First-principles data

[PBEsol] PbCdTe2 (P3m1, no. 156): average electron effective mass = 0.30 m₀
[r2SCAN] PtIrMoW (Pmm2, no. 25), uniaxial strain ∥ [001]: -1%: distance from molybdenum to the furthest atom in its first coordination sphere = 2.784 Å, avg. transverse strain εT = 0.234 %
[GFN1-xTB (tight binding)] Si2CGe (P3m1, no. 156), at 2 GPa: density of electronic states g(E) within roughly 0.2 eV on either side of the Fermi level = 0.054 states/eV per atom
[PBE] ordered In0.5Ga0.5Sb (P3m1, no. 156), (0001) in-plane biaxial strain of -2%: lowest zone-centre optic mode frequency (negative when imaginary) = 30.67 cm⁻¹
[PBEsol] MnS2 (manganese disulfide) (Pa-3, no. 205), spin polarization neglected: average volume per atom = 13.3 Å^3/atom
[PET-OMat-S (machine-learned potential)] MgZnO2 (R3m), +2.4% biaxial strain in the (0001) plane: E_strained − E_unstrained = 10.46 meV atom⁻¹, mean in-plane stress (negative in compression) = 5.507 GPa
[PBE] HgZnCd4Mg2Te8 (Imm2, no. 44), (001)-plane biaxial strain: +2%, cell clamped out of plane: average distance from each atom to its closest neighbor = 2.830 Å, smallest first-neighbour distance of tellurium = 2.757 Å, distance from tellurium to the furthest atom in its first coordination sphere = 2.918 Å
[SCAN] PbAg2PBr (Cmmm, no. 65), same cell size and shape as K2PbPBr: computed electronic band gap = 0.00 eV
[r2SCAN] ErNbO4 (I-4m2), +2% biaxial strain in the (001) plane: computed electronic band gap = 0.00 eV
[GFN1-xTB (tight binding)] VTiC2 (Imma, no. 74): average volume per atom = 9.1 Å^3/atom
[GFN1-xTB (tight binding)] ordered Sn0.25Si0.25Ge0.5 (R-3m, no. 166), (0001)-plane biaxial strain: +2.25%, cell clamped out of plane: E_strained − E_unstrained = 9.567 meV atom⁻¹, mean in-plane stress (negative in compression) = 2.478 GPa
[PBEsol] Al2S3 (aluminium sulphide) (Cc, no. 9), (001) in-plane biaxial strain of -4.5%: average electron effective mass = 0.45 m₀
[PBE] Tl3F2Br (P-6m2, no. 187): lowest zone-centre optic mode frequency (negative when imaginary) = -34.06 cm⁻¹, ε∞ (isotropic average) = 4.655
[PBE] NiCoSi4 (R-3m, no. 166), uniaxial strain ∥ [0001]: +3%: density of electronic states g(E) within roughly 0.2 eV on either side of the Fermi level = 0.204 states/eV per atom, E_strained − E_unstrained = 8.956 meV atom⁻¹, longitudinal stress in uniaxial tension (+) or compression (−) = 7.013 GPa
[PET-OMat-S (machine-learned potential)] Ti3Mo2Cu5 (P3m1), at 10 GPa: average volume per atom = 13.5 Å^3/atom
[LDA] Ti3C2Si (P63/mmc), +2.4% biaxial strain in the (0001) plane: average volume per atom = 11.9 Å^3/atom [measured: unstrained Ti3C2Si (P63/mmc): volume 12.06 Å³/atom (diffraction)]